Formula & Space group & System & lab value & Method & Remark & Result \\
\hline
WPt₃ & P4/mmm & - & - & DFT (PBEsol) & - & basal-plane resistivity due to electron-phonon scattering at 300 K 6.689 μΩ·cm; c-axis ρ_e-ph at 300 K 17.66 μΩ·cm; EPC constant λ 0.365; mean free path l_e of conduction electrons at 300 K 9.284 nm \\
MnGa₂In₆ & P6̄2m & - & - & PBEsol+SOC & - & magnetic moment 0.4 μB/atom \\
Sc₂In₃AlN₆ & C2/m & - & - & DFT (PBEsol) & - & effective mass of electrons 0.22 m_0 \\
NaCaAt₃ & P6₃/mmc & at 1 GPa & - & HSE06 hybrid DFT & - & computed lowest direct bandgap 2.390 eV \\
Ba6Bi2SbBr3 & C2/m & - & - & DD-RSH-CAM & - & computed energy band gap 1.7 eV \\
InGa₃Sb₃As & P3m1 & - & - & DFT (PBEsol) & without LO-TO splitting & highest optical phonon frequency at Γ 239 1/cm \\
Al6P5As & P-4m2 & - & - & PET-OMAD-S (machine-learned potential) & - & heat of formation -0.5 eV/atom \\
4H-Ag & P6₃/mmc & -1.2% uniaxial strain along [11-20] & - & GFN1-xTB (tight binding) & without LO-TO splitting & highest optical phonon frequency at Γ 163 1/cm \\
Cu₇Te & Fm3̄m & - & - & PET-MAD-S 1.6 (machine-learned potential) & - & atomic volume 13 Å3/atom \\
Sc₂RuIn & P4/mmm & at 4.5 GPa & Sc2RuIn (P4/mmm) at ambient pressure: volume = 19.23 Å³/atom (293 K, diffraction) & r2SCAN meta-GGA & - & atomic volume 19 Å3/atom \\
HfZrTiN₃ & C2 & - & - & r²SCAN+SOC & - & density of states N(E) averaged over approximately E_F ± 0.4 eV 0.384 states/eV per atom \\
Mo₂Cr₃Fe & R3̄m & -3% uniaxial strain along [11-20] & - & PET-OMat-S (machine-learned potential) & - & lowest q = 0 optical phonon frequency ν_opt (minus sign if imaginary) 124.8 1/cm \\
SrLa₂Au & P4mm & - & - & PBEsol+D3(BJ) & - & heat of formation -0.3 eV/atom \\
Hg₇S₂Se₃Te₂ & R3m & - & - & Stillinger-Weber (force field) & - & atomic volume 29 Å3/atom \\
half-Heusler HfPdSn & - & +2.4% biaxial strain in the (111) plane, other dimensions held & - & DFT (PBEsol) & - & energy relative to the unstrained structure 21.88 meV atom⁻¹; mean in-plane stress (negative in compression) 6.843 GPa \\
Mg₃CuS₃Se & Cm & on the lattice of Mg3CdS3Se & - & DFT (PBEsol) & - & computed energy band gap 0.0 eV \\
PtPdTe₄ & P3̄m1 & - & - & rSCAN & - & heat of formation -0.4 eV/atom \\
Ga₃AlSb₂PN & Pm & - & - & HSE06 hybrid DFT & - & density of states N(E) averaged over approximately E_F ± 0.4 eV 0.080 states/eV per atom; polycrystalline shear modulus in the Voigt-Reuss-Hill approximation 45.70 GPa; polycrystalline Young's modulus (Hill) 114.2 GPa; frequency of the highest optical mode at Γ in the computed cell 528.6 1/cm; enthalpy of mixing ΔH_mix from the Pmm2 end members Ga₃AlSb₃N and Ga₃AlP₃N 13.38 meV atom⁻¹; Poisson's ratio (Voigt–Reuss–Hill average) 0.249 \\
Pd2AsTe & P-6m2 & - & - & r2SCAN meta-GGA & - & atomic volume 20 Å3/atom \\
Cr₂Ge₂STe₃ & R3m & - & - & DFT (PBEsol) & - & lowest q = 0 optical phonon frequency ν_opt (minus sign if imaginary) 18.45 1/cm \\
CaLaRh₂ & Fm3̄m & - & - & r2SCAN meta-GGA & - & EPC constant λ 0.264; mean free path l_e of conduction electrons at 300 K 10.39 nm \\
KScTe₂ & P6₃/mmc & - & - & r2SCAN meta-GGA & - & lowest q = 0 optical phonon frequency ν_opt (minus sign if imaginary) 31.58 1/cm; ε_∞ (isotropic average) 7.033; mean long-wavelength refractive index 2.652 \\
Ti₆Al₂C & P6̄2m & on the lattice of Ti6Ga2C & - & r²SCAN+SOC & - & density of states N(E) averaged over approximately E_F ± 0.2 eV 0.592 states/eV per atom \\
Sn4STe3 & C2/m & - & - & mBEEF & - & computed energy band gap 0.0 eV \\